- AuSrSi3 in No. 107, cadmium-on-gold substitution (CdAu), under +0.75% of biaxial strain in the (001) plane (on the ordered crystal's own axes), 1 in 9: MACE-MPA-0 (machine-learned potential) energy of substitution 1.50 eV
- Cu2Ni5Co in No. 6: PBEsol D_calc 9.403 g/cm3, average nearest-neighbor distance 2.434 Å, cell parameter a 4.268 Å, lattice constant b 2.455 Å, c 8.198 Å, angle β between the conventional lattice vectors a and c 99.77 deg
- Ge2Si in No. 139, 2D form, 2 layers: rev-vdW-DF2 cleaving energy 0.79 J m-2
- ordered KTa0.5Nb0.5O3 in No. 123, neutral oxygen-site vacancy (VO) (next to 1 Nb and 1 Ta), 30-atom cell: r²SCAN theoretical largest spacing between adjacent energy levels near the Fermi level 2.241 eV, theoretical HOMO-LUMO gap 0.000 eV [observed: undoped KTa0.5Nb0.5O3 (alloy): band gap 3.6 eV]
- (111) L12 FePd3 surface in No. 221, 8.8 Å film: MACE-MPA-0 (machine-learned potential) γ_surf 1.41 J m-2
- Be3MgO4 in No. 156: PBE (remark: without LO-TO splitting) ω_max(Γ) 995 cm^-1
- YNbO4 (yttrium niobate) in No. 4: r²SCAN theoretical largest spacing between adjacent energy levels near the Fermi level 3.143 eV, theoretical HOMO-LUMO gap 3.143 eV [observed: YNbO4 (C2/c): band gap 4.1 eV (powder, absorption edge and luminescence excitation)]
- CrSiTeS2, sheet: PBE (remark: not the ground state; doubtful) largest atomic spin magnetic moment 2.790 μB
- Cr4Mo4CN7 in No. 156, copper-on-chromium substitution (CuCr) (site 3 of 4), 25% Cu: PBEsol (remark: doubtful) DOS near EF (about ±0.4 eV) 0.545 states/eV per atom
- smithsonite (zinc carbonate) in No. 167, neutral native carbon interstitial (C_i), 40-atom cell, from the pure elements: r2SCAN+rVV10 (remark: doubtful: it includes the strain energy of another functional's geometry) ΔEf 4.97 eV
- AlAs (aluminum arsenide), thin film exposing the (10-10) face, about 14 Å thick, with P for the outermost As: PBE E_vac − E_VBM 5.35 eV
- RbFeMo2O8 (rubidium iron molybdate) in No. 164, (10-10)-oriented surface, 4.9 Å film: PBEsol+U (remark: doubtful) vacuum work function 4.98 eV